We ran GLLB-SC on Rb3NbSeTe3 (R3m) (-2.4% biaxial strain in the (0001) plane) and found that its computed band gap is 2.17 eV.
We ran WC on BeO (F-43m) (-3% biaxial strain in the (001) plane) and found that its volume is 6.7 Å³ per atom. When unstrained BeO (P63mc) is measured, the volume is 6.90 Å³/atom (diffraction).
When V5TaIr2 (P-4m2) is calculated with LDA (remark: doubtful: it includes the strain energy of another functional's geometry), the energy of formation is -0.46 eV per atom.
When Mg2Zn3S3Te2 (#160) is calculated with PET-OMat-S (machine-learned potential), the elastic constant C44 is 13.93 GPa, the Poisson's ratio (Hill average) is 0.332, the longitudinal speed of sound in a polycrystal is 4.369 km/s, the transverse speed of sound in a polycrystal is 2.191 km/s and the elastic Debye temperature is 249.9 K.